Calculated properties

BLYP gives ordered In₀.₅Al₀.₅P (space group No. 115) a volume of 24.5 Å³/atom. PET-OMAD-S (machine-learned potential) predicts that In₄Bi₃Sb (space group No. 215) has a volume of 37.1 Å³/atom. r2SCAN+rVV10 gives AgGeP (space group R3m) a volume of 19.1 Å³/atom. HSE06+D3(BJ) gives In2Ga2STe3 (space group P3m1) (+3% biaxial strain in the (0001) plane) a volume of 30.2 Å³/atom. mBEEF predicts that Cu₅Si (space group No. 189) (uniaxial [112̄0] strain of -3%) has a volume of 11.4 Å³/atom. r2SCAN meta-GGA gives CaAuCuGe₂ (space group No. 119) a volume of 18.9 Å³/atom. Experimentally, KNaSiF6 (Pnma) has a volume of 13.94 Å³/atom (diffraction). r2SCAN+SOC predicts that KNaSiF₆ (space group No. 149) has a volume of 15.1 Å³/atom. DFT (PBEsol) gives Ta3Sb2 (space group R-3m) a volume of 20.7 Å³/atom. LC-ωPBE predicts that Ba₄Ge₃O₁₀ (space group No. 139) (uniaxial [110] strain of +1.5%) has a volume of 13.0 Å³/atom. rVV10 predicts that ZrVBr₆ (space group No. 162) (P = 3 GPa) has a volume of 26.5 Å³/atom. DFT (PBEsol) gives Rh₂As₂SeS (space group No. 6) a volume of 17.2 Å³/atom. DFT-LDA predicts that MgZn3S4 (space group P-43m) (-1.5% biaxial strain in the (001) plane) has a volume of 19.1 Å³/atom. DFT-LDA predicts that Ca₂PtGaO₆ (space group No. 148) (P = 8 GPa) has a volume of 10.5 Å³/atom. Experiment gives Sr2CN2Cl2 (C2/m) a volume of 20.98 Å³/atom (diffraction). N12 gives Sr₂CN₂Cl₂ (space group No. 12) a volume of 20.8 Å³/atom. Experiment gives SiSe2 (Ibam) a volume of 28.28 Å³/atom (diffraction). optB88-vdW gives SiSe₂ (space group No. 164) a volume of 22.4 Å³/atom. HSE06 hybrid DFT gives ordered Si₀.₂₅Ge₀.₇₅ (space group No. 160) a volume of 22.2 Å³/atom. SOGGA predicts that Cd2Zn3 (space group P-3m1) has a volume of 18.5 Å³/atom. r2SCAN meta-GGA gives Mg₃RhGa₂ (space group No. 71) a volume of 17.9 Å³/atom. HISS+SOC gives Hf₃AlN₂ (space group No. 71) a volume of 14.6 Å³/atom. DFT-LDA predicts that PtLi₃ (space group No. 47) has a volume of 13.8 Å³/atom. r2SCAN+D3(BJ)+SOC predicts that TaNbGe (space group No. 69) (uniaxial [001] strain of -2%) has a volume of 16.5 Å³/atom. BLYP predicts that ZrFeRhGa (space group No. 216) (-0.75% (001) biaxial strain) has a volume of 15.4 Å³/atom. r2SCAN meta-GGA predicts that NaHgBiBr₃Cl₃ (space group No. 1) has a volume of 33.1 Å³/atom. PET-MAD-S 1.6 (machine-learned potential) predicts that MgAu2ZnGa (space group P3m1) has a volume of 18.3 Å³/atom. HSE06 hybrid DFT predicts that Ti₂Ru₃AgAl₂ (space group No. 123) has a volume of 14.4 Å³/atom. BEEF-vdW gives Hf₆NiAl₂ (space group No. 189) a volume of 19.6 Å³/atom. DFT (PBEsol) predicts that Sc₂InAlN₄ (space group No. 8) has a volume of 10.8 Å³/atom. HSE06 hybrid DFT gives BeAg2SnTe4 (space group I-4) a volume of 30.3 Å³/atom. HSE06 hybrid DFT predicts that Rh2ZnIn (space group P4/mmm) (+1% biaxial strain in the (110) plane) has a volume of 15.0 Å³/atom. r2SCAN meta-GGA predicts that Ag₄CuNCl₂ (space group No. 71) has a volume of 19.7 Å³/atom. In the lab, CO2 (Pa-3) shows a volume of 14.82 Å³/atom (150 K, diffraction). PET-OMat-S (machine-learned potential) predicts that CO₂ (space group No. 5) has a volume of 9.5 Å³/atom. PET-OMat-S (machine-learned potential) predicts that Ca₂VO₃ (space group No. 71) (uniaxial [010] strain of +1.6%) has a volume of 13.0 Å³/atom.